Computed values

Calculations on GaAlNP (Pmm2) (+2% biaxial strain in the (001) plane) with GGA-PBEsol yield a lattice constant a of 3.558 Å, a lattice constant b of 3.601 Å, a lattice constant c of 4.781 Å, a density of 3.841 g/cm³, a mean distance to the nearest neighbour of 2.077 Å and a shortest distance from Ga to its first shell of neighbours of 2.082 Å.

With DFT-LDA, we obtain for CePtIn (P-62m) (+1% biaxial strain in the (0001) plane) a lattice constant a of 7.483 Å, a lattice constant c of 3.980 Å, a density of 11.62 g/cm³, a mean distance to the nearest neighbour of 2.856 Å, a shortest distance from Pt to its first shell of neighbours of 2.745 Å and a longest distance from Pt to its first shell of neighbours of 3.081 Å. When unstrained CePtIn (P-62m) is measured, a = 7.653, c = 4.068 Å.

Calculations on Sr2Cu2CrO5 (Immm) with PBE+U yield a lattice constant a of 3.436 Å, a lattice constant b of 4.012 Å and a lattice constant c of 19.00 Å.

With GGA-PBE, we obtain for LaSnAlTiO6 (F-43m) (uniaxially strained by -1% along [111]) a lattice constant a of 7.740 Å and a density of 6.138 g/cm³.

Calculations on HfPdGe2Si2 (C2) (at 5 GPa) with GGA-PBEsol yield a lattice constant a of 4.967 Å, a lattice constant b of 8.080 Å, a lattice constant c of 5.230 Å, a density of 8.764 g/cm³, a mean distance to the nearest neighbour of 2.660 Å and a mean distance from the Pd site to its 10 nearest neighbours of 2.751 Å.

Calculations on PbSnSSe (Pmm2) (uniaxially strained by -1.5% along [001]) with GGA-PBEsol yield a lattice constant a of 4.212 Å, a lattice constant b of 5.918 Å, a lattice constant c of 4.212 Å, a density of 6.912 g/cm³, a mean distance to the nearest neighbour of 2.860 Å and a shortest distance from Se to its first shell of neighbours of 2.956 Å.

Calculations on Ge3C (P-4m2) with GGA-PBEsol yield a lattice constant a of 3.621 Å, a lattice constant c of 10.29 Å, a density of 5.659 g/cm³, a mean distance to the nearest neighbour of 2.191 Å, a shortest distance from Ge to its first shell of neighbours of 2.077 Å and a longest distance from Ge to its first shell of neighbours of 2.377 Å.

Calculations on ordered Mg0.25Zn0.75O (Amm2) with GGA-PBE yield a lattice constant a of 3.295 Å, a lattice constant b of 7.928 Å, a lattice constant c of 7.903 Å, a density of 4.576 g/cm³, a mean distance to the nearest neighbour of 1.971 Å and a shortest distance from Zn to its first shell of neighbours of 1.967 Å.

Calculations on TiVO4 (Cmmm) (uniaxially strained by -2% along [001]) with GGA-PBE yield a lattice constant a of 6.559 Å, a lattice constant b of 6.618 Å, a lattice constant c of 2.845 Å, a density of 4.379 g/cm³, a mean distance to the nearest neighbour of 1.921 Å and a shortest distance from O to its first shell of neighbours of 1.912 Å.

Calculations on La3LuO6 (Pm) with GGA-PBE yield a lattice constant a of 6.194 Å, a lattice constant b of 3.981 Å, a lattice constant c of 6.507 Å, a density of 7.133 g/cm³, a mean distance to the nearest neighbour of 2.294 Å and a β of the conventional cell of 93.77 °.

With rev-vdW-DF2, we obtain for Hf2Sn2PtSe10 (P3m1) a lattice constant a of 3.787 Å, a lattice constant c of 29.99 Å, a density of 7.040 g/cm³ and a mean distance to the nearest neighbour of 2.670 Å.

With GGA-PBEsol, we obtain for C3Si2 (R3m) a lattice constant a of 2.990 Å, a lattice constant c of 37.52 Å, a density of 3.162 g/cm³, a mean distance to the nearest neighbour of 1.732 Å, a shortest distance from C to its first shell of neighbours of 1.532 Å and a longest distance from C to its first shell of neighbours of 1.884 Å.

With GGA-PBEsol, we obtain for a sheet of GeS a lattice constant a of 3.737 Å, a mean distance to the nearest neighbour of 2.375 Å and a height between the outermost atoms of 2.420 Å.

With GGA-PBEsol, we obtain for ordered Ta0.5Nb0.5SbO5 (Pm) (under biaxial strain of +1.2% in the (001) plane) a lattice constant a of 6.832 Å, a lattice constant b of 3.869 Å, a lattice constant c of 7.724 Å, a density of 5.776 g/cm³, a mean distance to the nearest neighbour of 1.940 Å and a shortest distance from Nb to its first shell of neighbours of 1.861 Å.

Calculations on RuMo3Si8 (Cmmm) (uniaxially strained by +1% along [010]) with GGA-PBEsol yield a lattice constant a of 6.822 Å, a lattice constant b of 14.96 Å, a lattice constant c of 3.526 Å, a density of 5.664 g/cm³, a mean distance to the nearest neighbour of 2.480 Å and a shortest distance from Si to its first shell of neighbours of 2.448 Å.

Calculations on CuInSn (I4mm) with rev-vdW-DF2 yield a lattice constant a of 3.200 Å, a lattice constant c of 12.32 Å, a density of 7.816 g/cm³ and a mean distance to the nearest neighbour of 2.863 Å.